Within r²SCAN, Ba2Ti2S5O in #139 is found to have a volume of 20.7 Å³ per atom.
In2GaAlN4 in #8 was studied in GGA-PBEsol, where its volume equals 13.1 Å³ per atom.
scheelite-type NaO4I was studied in DFT-LDA, where its volume equals 12.8 Å³ per atom. As measured, it has a volume of 14.18 Å³/atom (diffraction).
Si2GeO6 in C222 was studied in GGA-PBE, where its volume equals 14.8 Å³ per atom.
Within r²SCAN, wurtzite AlN in P63mc is found to have a volume of 10.4 Å³ per atom. Experimentally, it has a volume of 10.43 Å³/atom (diffraction).
Ta2O5 in #55 was studied in GGA-PBEsol, where its volume equals 17.4 Å³ per atom. In the lab, Ta2O5 (Pmmm) shows a volume of 12.73 Å³/atom (diffraction).
Within PBE+D3(BJ), trigonal In2S3 in #164 is found to have a volume of 22.4 Å³ per atom. When In2S3 (R-3c) is measured, the volume is 21.83 Å³/atom (diffraction).
BaSr3S4 in Pm-3m was studied in r²SCAN, where its volume equals 29.2 Å³ per atom.
Within PET-OMat-S (machine-learned potential), In2YAlN4 in #156 is found to have a volume of 15.3 Å³ per atom.
Within PET-MAD-S 1.6 (machine-learned potential), BaAlSi in P-6m2 is found to have a volume of 27.7 Å³ per atom.
Within GGA-PBE, TiO2(B) in #12 is found to have a volume of 12.2 Å³ per atom. In the lab, TiO2 (P42/mnm) shows a volume of 10.39 Å³/atom (diffraction).
MoW5 in Cmmm was studied in GGA-PBE, where its volume equals 16.1 Å³ per atom.
GeSb2Se2Te2 in #160 was studied in rev-vdW-DF2, where its volume equals 28.5 Å³ per atom.
Ga3Al2PSb4 in Imm2 was studied in SevenNet-l3i5 (machine-learned potential), where its volume equals 27.7 Å³ per atom.
Within GGA-PBE, TaW2MoN4 in #156 is found to have a volume of 10.4 Å³ per atom.
Within GGA-PBE, Zn2Al5 in #12 is found to have a volume of 16.2 Å³ per atom.